{"formula": "Ta₂NbSi", "sg": "Ama2", "case": "under biaxial strain of +0.5% in the (010) plane", "xc": "HSE03+SOC", "computed band gap [eV]": 0.00}
{"formula": "Zn₄InGaO₇", "sg": "P6₃/mmc", "case": "+3% axial strain in the [11̄00] direction", "experiment": "Zn4InGaO7 (amorphous): optical gap 2.85 eV (298 K, nominal target composition, film Zn content differs, Tauc plot)", "xc": "HSE06", "computed band gap [eV]": 2.72}
{"formula": "P₂Te₅", "sg": "Fdd2", "xc": "PBE0-1/3", "computed band gap [eV]": 2.12}
{"formula": "Hf2SiN4", "sg": "P-3m1", "case": "on the lattice of Hf2CN4", "xc": "PBEsol", "computed band gap [eV]": 0.00}
{"formula": "ordered Zr₀.₅Ti₀.₅W₂", "sg": "F4̄3m", "xc": "LDA", "computed band gap [eV]": 0.00}
{"formula": "Co₂C", "sg": "Pnnm", "case": "-1.2% axial strain in the [100] direction", "xc": "PBEsol", "computed band gap [eV]": 0.00}
{"formula": "Au₂CdI₄", "sg": "I4̄2m", "case": "at the lattice parameters of Ag₂CdI₄", "xc": "HSE06", "computed band gap [eV]": 1.89}
{"formula": "AuCuAl₂O₄", "sg": "P6̄m2", "case": "at the lattice parameters of AuCuGa₂O₄", "xc": "HSE06", "computed band gap [eV]": 2.18}
{"formula": "CsRbCdZrO4", "sg": "I-4", "xc": "DSH", "computed band gap [eV]": 6.10}
{"formula": "Ta₂NbTi₃C₃", "sg": "P3m1", "case": "at the lattice parameters of Ta₂NbMo₃C₃", "xc": "HSE06", "computed band gap [eV]": 0.00}
{"formula": "CsK₂BiF₆", "sg": "R3", "case": "under 3 GPa", "xc": "r²SCAN", "computed band gap [eV]": 5.32}
{"formula": "Cd4Zn2Se5Te", "sg": "Cm", "xc": "r²SCAN-L", "computed band gap [eV]": 0.93}
{"formula": "Rb₂HgGeSe₄", "sg": "I4̄2m", "case": "-1.5% equibiaxial strain in (100), other strain components zero", "xc": "HSE06", "computed band gap [eV]": 2.46}
{"formula": "Ru2Rh2Co", "sg": "Immm", "xc": "LDA", "computed band gap [eV]": 0.00}
{"formula": "Al2SiS", "sg": "I-42d", "case": "-2% uniaxial strain along [100]", "xc": "r²SCAN", "computed band gap [eV]": 1.34}
{"formula": "Ca₄MgCdPd₄", "sg": "C2/m", "xc": "SOGGA", "computed band gap [eV]": 0.00}
{"formula": "CaCuPtSi₂", "sg": "I4̄m2", "case": "under biaxial strain of +2.4% in the (001) plane", "xc": "HSE06", "computed band gap [eV]": 0.00}
{"formula": "BeAl₂TeSe₃", "sg": "P1", "xc": "PBEsol", "computed band gap [eV]": 1.75}
{"formula": "Li₂Sc₂STe₃", "sg": "C2", "xc": "optB88-vdW", "computed band gap [eV]": 1.68}
{"formula": "RbCdYBr₅Cl", "sg": "P1", "case": "uniaxial strain ∥ [001]: +2%, transverse dimensions constant", "xc": "PBEsol", "computed band gap [eV]": 3.36}
{"formula": "ScAgF₄", "sg": "P4/mmm", "xc": "HSE06", "computed band gap [eV]": 4.68}
{"formula": "NbMoCN", "sg": "R3m", "case": "under 2.5 GPa", "xc": "optB86b-vdW", "computed band gap [eV]": 0.00}
{"formula": "karelianite (V₂O₃)", "experiment": "V2O3 (C2/c): band gap 0.6 eV (at an unstated temperature)", "xc": "HSE06", "remark": "doubtful", "computed band gap [eV]": 1.10}
{"formula": "Sb₃GaS₄Te₂", "sg": "Cm", "case": "at the lattice parameters of In₃GaS₄Te₂", "xc": "PBEsol", "computed band gap [eV]": 0.00}
{"formula": "CuNiSb₂", "sg": "P3̄m1", "xc": "HISS", "computed band gap [eV]": 0.00}
{"formula": "LiCoNiGe", "sg": "F4̄3m", "xc": "HSE06", "computed band gap [eV]": 0.00}
{"formula": "La₂NiC₂", "sg": "I4/mmm", "xc": "LDA", "computed band gap [eV]": 0.00}
{"formula": "KGaGeS₄", "sg": "I4̄", "case": "at the lattice parameters of KGaSnS₄", "xc": "DD-RSH-CAM", "computed band gap [eV]": 4.62}
{"formula": "Mn₆InGaC₂", "sg": "Fm3̄m", "case": "-2% axial strain in the [001] direction", "xc": "HISS", "computed band gap [eV]": 0.00}
{"formula": "InGa2B2P5", "sg": "R3m", "case": "at 1.5 GPa", "xc": "HISS", "computed band gap [eV]": 1.12}
{"formula": "primitive-mixed CuAu Cu₂ZnSnS₄", "case": "-3.6% equibiaxial strain in (001), other strain components zero", "xc": "r²SCAN", "computed band gap [eV]": 0.34}
{"formula": "CaTiPt₂Al", "sg": "I4̄m2", "xc": "HSE06", "computed band gap [eV]": 0.00}